First-principles data

NaK₄RbO₃ [#129] by r2SCAN → formation energy -1.15 eV atom⁻¹
CaCu5-type Pt₅Sr by r2SCAN → ρ 15.75 g/cc, E_coh per atom 5.63 eV atom⁻¹, DOS at the Fermi level 0.50 per eV per atom; vs experiment: density 16.14 g/cm³ (Cu5Ca type)
CoBa₂SbO₆ [#225], spin-paired calculation by r2SCAN+U → ρ 7.20 g/cc
LiMoCl4 [P2/c] by r2SCAN+rVV10 → volume 21.0 Å^3/atom
vacancy-ordered double perovskite PdK₂Br₆ by r2SCAN → ρ 4.00 g/cc, formation energy with respect to competing phases -57 meV/atom, E_coh per atom 2.65 eV atom⁻¹
MnFeCo2P2 [P21/m] by PBE → maximum local moment m_max 2.63 μB, saturation magnetic polarisation Js 0.89 T, absolute spin polarisation at the Fermi level 22 %, ferromagnetic stabilization energy relative to the lowest competing magnetic order 111 meV per magnetic atom
LaCoO3 [Pnma] by r2SCAN+U → formation energy -2.54 eV atom⁻¹; vs experiment: LaCoO3 (R-3c): formation enthalpy -1232 kJ/mol (powder, 298.15 K, acid solution calorimetry)
Ga₃ZnSm [#119] by r2SCAN (remark: 4f moments left out) → net magnetic moment μ 0.00 μ_B/atom
Ir₃La [#166] by r2SCAN → volume 18.5 Å^3/atom
YCr₃B₃O₉ [#155] by PBE → net magnetic moment μ 0.00 μ_B/atom
SrTeO₃ [#14] by HSE06 → calculated lowest direct bandgap 5.11 eV
MoYO₄ [#2] by r2SCANh → calculated lowest direct bandgap 1.84 eV, ρ 5.29 g/cc
HgCdO2 [C2/m] by HSE06 → calculated band gap Eg 1.93 eV
BaRb₃ [#166] by r2SCAN → net magnetic moment μ 0.00 μ_B/atom
NiCoMnZr [#216] by r2SCAN → volume 14.5 Å^3/atom
Fe₂BiGdO₆ [#31] by r2SCAN → volume 11.7 Å^3/atom
Co₂Cs₂O₅ [#199] by a learned potential → energy difference E_alt − E_crystal for the most stable alternative structure found by a search (both relaxed solely with a machine-learning potential) -72 meV/atom
AlIr₃NiSi₃ [#4], spin-paired calculation by r2SCAN → ρ 11.94 g/cc, E_coh per atom 6.13 eV atom⁻¹, DOS at the Fermi level 0.03 per eV per atom
Ni₂MgCl₆ [#43] by r2SCAN+U → calculated band gap Eg 3.18 eV
CdAg₄Ba [#187] by the RPA on formation and cohesion (on PBEsol's orbitals) → RPA cohesive energy 2.42 eV atom⁻¹, random-phase-approximation (RPA) formation energy -0.17 eV atom⁻¹
HfLaSbO₆ [#182] by HSE06 → calculated band gap Eg 5.39 eV
rocksalt-derived NbMg₂N₃ [#12] by PBE → ρ 4.80 g/cc, formation energy with respect to competing phases 28 meV/atom, E_coh per atom 5.30 eV atom⁻¹
CuMgAs [#129] by r2SCAN → formation energy -0.43 eV atom⁻¹
YLaS₃ [#70] by r2SCAN → net magnetic moment μ 0.00 μ_B/atom